First-principles data

Within r2SCAN, monoclinic PtPdV6Si4 (Pm) (-3% uniaxial strain along [010], other dimensions held) is found to have a N(E) within ~0.4 eV of E_F of 0.667 states/eV per atom, a strain energy of 11.97 meV atom⁻¹ and a longitudinal stress in uniaxial tension (+) or compression (−) of -9.601 GPa.
triclinic C10H6Cl2AgI4N2 (P-1) (on the lattice of C10H6Cl2CuI4N2) was studied in vdW-DF2, where its N(E) within ~0.4 eV of E_F equals 0.116 states/eV per atom.
Within HISS, orthorhombic Co3Zn2B2 (Cmmm) (spins alternating (001) planes) (remark: doubtful: the cell isn't fully relaxed) is found to have a N(E) within ~0.4 eV of E_F of 0.185 states/eV per atom, a largest atomic spin magnetic moment of 1.903 Bohr magnetons and an energy relative to the ferromagnetically initialized state of 94.92 meV per Co atom.
hexagonal FeCo3Ni3 (P63/m) (-3.6% biaxial strain in the (0001) plane, other dimensions held) was studied in PBEsol, where its N(E) within ~0.4 eV of E_F equals 0.806 states/eV per atom, its spin polarisation of the electronic states near the Fermi level equals -39.00 %, its largest atomic spin magnetic moment equals 2.500 Bohr magnetons, its strain energy equals 55.69 meV atom⁻¹ and its avg. in-plane stress (+ = tension) equals -25.94 GPa.
orthorhombic U4B3C5 (Pmm2) (+3.6% uniaxial strain along [100]) was studied in SG4, where its N(E) within ~0.4 eV of E_F equals 1.237 states/eV per atom.
Within LDA, hexagonal HfIr6Ge6 (P6/mmm) is found to have a N(E) within ~0.4 eV of E_F of 0.301 states/eV per atom.
Within vdW-DF-C09, trigonal Sn5Ge10C (P3m1) is found to have a N(E) within ~0.4 eV of E_F of 0.151 states/eV per atom.
Within LDA, trigonal NiGe4 (P3121) (remark: doubtful: the average over energy may be far from the value at the Fermi level itself, and can even change the other way) is found to have a N(E) within ~0.4 eV of E_F of 0.381 states/eV per atom.
tetragonal Mn2Ni2PdCu (I4mm) was studied in v2-sregTM, where its N(E) within ~0.4 eV of E_F equals 0.481 states/eV per atom, its spin polarisation of the electronic states near the Fermi level equals -20.53 % and its largest atomic spin magnetic moment equals 3.754 Bohr magnetons.
Within r2SCAN+rVV10, orthorhombic ZrSnTe10 (Amm2) (at 2 GPa) is found to have a N(E) within ~0.4 eV of E_F of 0.345 states/eV per atom.
rhombohedral Ga7N2As3Sb2 (R3m) (at 1 GPa) was studied in HSE06, where its N(E) within ~0.4 eV of E_F equals 0.090 states/eV per atom.
Within SG4, rhombohedral SnIn2Se4 (R3m) (R3m order with 30% unlike pairs) is found to have a N(E) within ~0.4 eV of E_F of 0.187 states/eV per atom.
Within r2SCAN, Ta2Cr2AlC3 (P63/mmc) (+1% biaxial strain in the (0001) plane) is found to have a N(E) within ~0.4 eV of E_F of 0.241 states/eV per atom, a spin polarisation of the electronic states near the Fermi level of -5.95 % and a largest atomic spin magnetic moment of 1.737 Bohr magnetons.
Within LDA (VWN), rhombohedral PtNi (R-3m) (spins ferromagnetic) is found to have a N(E) within ~0.4 eV of E_F of 1.494 states/eV per atom, a spin polarisation of the electronic states near the Fermi level of -44.42 % and a largest atomic spin magnetic moment of 0.733 Bohr magnetons. Measurements on Ni0.5Pt0.5 (alloy, Fm-3m) find an ordered moment of 0.28 μB (for Ni, magnetic diffuse neutron scattering).
monoclinic Sc6Bi2SbTe3 (C2/m) (-3% biaxial strain in the (001) plane) was studied in HSE06, where its N(E) within ~0.4 eV of E_F equals 0.429 states/eV per atom, its strain energy equals 15.01 meV atom⁻¹ and its avg. in-plane stress (+ = tension) equals -3.103 GPa.
Within v2-sregTM, monoclinic BaAgNiAl5 (C2) is found to have a N(E) within ~0.4 eV of E_F of 0.319 states/eV per atom.
Within mBEEF, monoclinic Ta5S8 (C2/m) (+2.4% biaxial strain in the (100) plane) is found to have a N(E) within ~0.4 eV of E_F of 0.386 states/eV per atom.
rhombohedral AmBi (R-3m) was studied in r2SCAN, where its N(E) within ~0.4 eV of E_F equals 1.934 states/eV per atom and its largest atomic spin magnetic moment equals 6.594 Bohr magnetons.
PbGe11 (C222) was studied in r2SCAN, where its N(E) within ~0.4 eV of E_F equals 0.037 states/eV per atom.
Within OFR2, monoclinic HfTiTe4 (P2/m) is found to have a N(E) within ~0.4 eV of E_F of 0.414 states/eV per atom.
trigonal Ti4PtSe10 (P-3m1) was studied in GFN1-xTB (tight binding), where its N(E) within ~0.4 eV of E_F equals 1.572 states/eV per atom.
tetragonal Sc2In3B2N7 (I4mm) was studied in r2SCAN-L, where its N(E) within ~0.4 eV of E_F equals 0.287 states/eV per atom.
Within PBEsol, monoclinic Ba2ZrBiO6 (P21/c) is found to have a N(E) within ~0.4 eV of E_F of 0.198 states/eV per atom.
monoclinic Sn3Ge2Si7 (Cm) was studied in LDA, where its N(E) within ~0.4 eV of E_F equals 0.112 states/eV per atom.